PET-OMAD-S (machine-learned potential) predicts that Ni5Ge3 [C2/c, #15] (+1% uniaxial strain along [001]) has a strain energy of 0.525 meV atom⁻¹ and a uniaxial stress σ (positive in tension) of 1.457 GPa.
r2SCAN+D3(BJ)-ATM gives Sc2InAlO6 [R3] (at 6 GPa) a direction-averaged optical dielectric constant of 4.071, an isotropically averaged refractive index n(λ → ∞) of 2.018 and a double refraction (ne − no) of -0.059.
RPBE predicts that Ba2Co2OS2F2 [I4/mmm] has a magnetic moment of 0.64 μB/atom.
rev-vdW-DF2 predicts that Zr3MoSe4Te4 [P3m1, #156] has a calculated density of 6.287 g/cm3, an average nearest-neighbor distance of 2.756 angstrom, a cell length a of 3.683 angstrom, a cell length c of 26.89 angstrom and a Zr-site bond length averaged over the 6 nearest neighbours of 2.798 angstrom.
PBEsol predicts that Th2Co17 [R-3m] (+1.5% uniaxial strain along [11-20]) has a V/N of 12.4 Å³ per atom.
PBEsol gives In3GaO6 [R32] (+1.5% biaxial strain in the (10-10) plane) a strain energy of 3.933 meV atom⁻¹ and a mean biaxial stress (tension positive) of 3.755 GPa.
PBE gives thiospinel CuTi2S4 [Fd-3m] (-1% biaxial strain in the (001) plane) a V/N of 17.8 Å³ per atom. As measured, unstrained CuTi2S4 (Fd-3m) has a volume of 17.89 Å³/atom (293 K, diffraction).
MACE-MPA-0 (machine-learned potential) gives HfSnS4 [Pc, #7] a bulk elastic modulus of 50 GPa.
RPBE predicts that Fe3O2F4 [Pmn21, #31] (remark: not the ground state; doubtful: it includes the strain energy of another functional's geometry) has a formation enthalpy of -1.77 eV/atom.
PET-OMat-S (machine-learned potential) gives MnCoB2 [I-4m2, #119] (remark: without LO-TO splitting) a top zone-centre optical mode of 738 cm^-1.
EAM (force field) predicts that Ti2TaWCo8 [R3m, #160] (+1% biaxial strain in the (0001) plane) has a strain energy of 2.493 meV atom⁻¹ and a mean biaxial stress (tension positive) of 2.977 GPa.
PBE gives Cu2MgHfO4 [P-3m1, #164] a formation enthalpy of -1.81 eV/atom.
PBE0 gives WMoO4 [P-3m1, #164] a calculated energy gap of 1.60 eV.
LDA predicts that 1T-TiSe2 [P-3m1, #164] has a lowest Γ-point phonon frequency excluding acoustic modes (imaginary reported as negative) of 143.4 cm^-1.
PBE predicts that Ba2FeNbO6 [Amm2] (spins alternating (001) planes) has a magnetic moment of 0.00 μB/atom.
PBE predicts that CaSc2SnO6 [R-3] has a lowest Γ-point phonon frequency excluding acoustic modes (imaginary reported as negative) of 153.2 cm^-1.
SevenNet-0 (machine-learned potential) predicts that hcp Cu (+1.6% biaxial strain in the (0001) plane, other dimensions held) has a strain energy of 5.615 meV atom⁻¹ and a mean biaxial stress (tension positive) of 4.578 GPa.
PBE gives ZrCo3B2 [R-3m, #166] a maximum atom-resolved spin moment of 0.000 Bohr magnetons.
MACE-MPA-0+D3(BJ) (machine-learned potential) gives InGaSSe [P3m1, #156] (remark: without LO-TO splitting) a top zone-centre optical mode of 301 cm^-1.
PBE predicts that CuInIr4O8 [F-43m] has an electronic density of states near the Fermi level (within about 0.4 eV) of 0.297 states/eV per atom.
r2SCAN gives W2CoZn2O8 [C2/c, #15] a maximum atom-resolved spin moment of 2.600 Bohr magnetons.
MACE-MPA-0 (machine-learned potential) predicts that HfZrGe2O8 [Amm2, #38] has a V/N of 10.9 Å³ per atom.
PBE+D3 gives CdZn4Se5 [I-4m2, #119] a V/N of 24.0 Å³ per atom.
revPBE predicts that ScBiO2S [I4mm, #107] has a V/N of 16.7 Å³ per atom.